- CuAl2-type Zr2Ni: DFT (r2SCAN) average DOS within approximately ±0.4 eV of the Fermi level 1.068 states/eV per atom
- HfSnS2Se2 (P3m1, #156): PBE+D3(BJ) unit-cell edge length a 3.707 Å, c-axis lattice parameter 11.85 Å
- TaNb4VN6 (tantalum niobium vanadium nitride) (P-6, #174): DFT (r2SCAN) volume per atom 11.1 Å3/atom
- hcp Cd(0001) slab, 13.2 Å film: DFT (LDA) calculated bandgap energy 0.00 eV [lab value: bulk Cd (P63/mmc): band gap 0 eV (a metal, no gap)]
- Pa4S7O (P-43m): DFT-PBEsol average DOS within approximately ±0.4 eV of the Fermi level 1.752 states/eV per atom, near-EF spin polarization 47.21 %, highest Γ-point phonon frequency of the simulation cell 325.7 cm^-1, largest local magnetic moment (spin contribution) 0.693 μB
- GeSe2(110) slab (I-42d, #122), 10.7 Å film: DFT (LDA) ionization potential (IP) 6.09 eV
- VMoH (Cm), (010) surface, 6.3 Å film: DFT-PBEsol (remark: doubtful: it includes the strain energy of another functional's geometry) surface energy σ 2.91 J m⁻²
- VSe2 (vanadium selenide), arsenic substituting for selenium (As_Se) in a sheet, 4.17% As: PW91 average DOS within approximately ±0.4 eV of the Fermi level 0.587 states/eV per atom, near-EF spin polarization 58.15 %, net spin magnetisation per cell 11.9 μB, largest local magnetic moment (spin contribution) 1.220 μB
- Li4NH(001) slab (I41/a, #88), 9.8 Å film: LAK E_vac − E_CBM 1.51 eV
- HgBa2CuO4 (mercury barium copper oxide) (P4/mmm, #123), gold substituting for copper (AuCu), 1 in 4: DFT (r2SCAN) average DOS within approximately ±0.4 eV of the Fermi level 0.102 states/eV per atom
- rutile IrO2: DFT-PBEsol average DOS within approximately ±0.4 eV of the Fermi level 0.468 states/eV per atom
- α-cristobalite-like CO2(001) slab, 4.2 Å film: DFT (LDA) (remark: doubtful: it includes the strain energy of another functional's geometry) surface energy σ -0.21 J m⁻²
- Fe4SbAs3S4 (P1, #1): DFT-PBEsol heat of formation -0.56 eV atom⁻¹
- PbGe7 (P3m1): LAK (remark: doubtful) average DOS within approximately ±0.4 eV of the Fermi level 0.084 states/eV per atom
- Zr2TiN3 (zirconium titanium nitride) (P-3m1, #164), manganese substituting for titanium (MnTi), 1 in 4: DFT-PBEsol unit-cell edge length a 3.163 Å, c-axis lattice parameter 7.651 Å, average bond length at the dopant site (6 nearest neighbors) 2.214 Å, atomic volume change ΔΩ/Ω0 0.529 %
- La4AlGa3O12 (R-3): MACE-MPA-0 (machine-learned potential) polycrystalline transverse sound velocity 3.515 km s⁻¹, Debye temperature ΘD from the average sound velocity 511.7 K